Calculated properties

formula  symmetry  case  theory  result  lab value
BeTe  F-43m  carriers: holes  PBEsol, with the gap widened to HSE06's  electronic permittivity with the gap widened to HSE06's 6.7; static permittivity with the gap widened to HSE06's 7.9  -
monoclinic CuB3SeS3  C2/m  -  r²SCAN  electronic permittivity 6.68; lowest optical vibration at Γ 76 cm⁻¹; highest vibration at Γ, with the longitudinal shift 976 cm⁻¹  -
trigonal Ag2PbTe2  P-3m1  -  r²SCAN  formation energy -0.24 eV/atom  -
LiBe2BO4  I-42m  (103) surface  r²SCAN  surface energy 1.50 J/m2  -
tetragonal Li4Pd  I4/m  -  r²SCAN  formation energy -0.20 eV/atom  -
AgCuO2  I41/a  -  r2SCAN+U  volume 11.6 Å³/atom  AgCuO2 (R-3m): volume 12.39 Å³/atom (diffraction)
BTe  P63/mmc  -  HSE06+D3  calculated least direct gap 3.02 eV; density 5.89 g/cm³; energy above competing phases 157 meV/atom  -
corundum-type Ti2O3  R-3c  -  r²SCAN  volume 10.3 Å³/atom  volume 10.53 Å³/atom (diffraction)
orthorhombic La6Ir3O  Cmc21  -  r²SCAN  shear modulus 14 GPa; Young's modulus 38 GPa  -
triclinic TlBaYSi3O9  P-1  -  r²SCAN  formation energy -3.07 eV/atom  -
alpha-MoO3  -  -  rev-vdW-DF2  net magnetic moment 0.00 μB/atom  -
rhombohedral SnSb2Te4  R-3m  temperature: 600, bands: hse06, carriers: holes, doping: 19  perturbation theory (r2SCAN)  electronic permittivity, as AMSET was given it 41.1  -
orthorhombic Sr2Al3  Fdd2  -  time-dependent r2SCAN  main peak of electron energy loss by TDDFT 12.0 eV  -
NaLiPbSnBi6  P21/m  -  r2SCAN+rVV10  net magnetic moment 0.00 μB/atom  -
monoclinic K2Na2BeP2  C2/m  temperature: 300  Boltzmann equation in the hybrid HSE06  mean lattice thermal conductivity at 300 K by the Boltzmann equation in HSE06 1.79 W/(m K); lattice thermal conductivity in its worst direction at 300 K by the Boltzmann equation in HSE06 1.47 W/(m K); ratio of the best direction's lattice thermal conductivity to the worst's at 300 K by the Boltzmann equation in HSE06 1.41; mean width of the phonons, as a share of their frequency, at 300 K by the Boltzmann equation in HSE06 3.90 %; share of the lattice thermal conductivity that is tunnelling between modes at 300 K by the Boltzmann equation in HSE06 10.00 %  -
rhombohedral Li4C4Bi  R-3m  -  r²SCAN  phonon-limited resistivity at 300 K 19.6 μΩ cm  -
rhombohedral CdSc8Hf3Zr4N16  R3m  -  r²SCAN  volume 11.7 Å³/atom  -
tetragonal Cu2ZnO4  I41/amd  -  AMSET without the carriers' screening of phonons (r2SCAN's bands fitted to HSE06's, with spin-orbit coupling)  share of polar phonons in the pure crystal's scattering of electrons at 900 K 95 %; ratio of the best axis's peak power factor with electrons at 900 K by AMSET to the worst axis's at that doping 113.6; peak power factor with electrons at 900 K by AMSET along the best axis 37.5 μW/(cm K²); conductivity with 10¹⁹ electrons per cm³ at 900 K by AMSET 7 S/cm; mobility with 10¹⁹ electrons per cm³ at 900 K by AMSET 4 cm²/(V s)  -
orthorhombic Li2CuH3  Immm  -  r²SCAN  shear modulus 35 GPa; Young's modulus 84 GPa  -
orthorhombic CsGaSb4  Pnma  -  r²SCAN  density 5.25 g/cm³; energy above competing phases -41 meV/atom; cohesive energy 2.63 eV/atom  -
tetragonal CoPtSn4  P4/mmm  -  r²SCAN  net magnetic moment 0.00 μB/atom  -
triclinic CH2O2F2·HF  P-1  -  r2SCAN+rVV10  formation energy -1.49 eV/atom  -
KNa2PO4  Pmn21  -  r²SCAN  volume 14.3 Å³/atom  -
tetragonal BaCu2O4  P4/mnc  -  HSE06+D3  calculated least direct gap 3.37 eV; calculated band gap with spin-orbit coupling 2.84 eV; density 5.13 g/cm³; energy above competing phases 92 meV/atom  -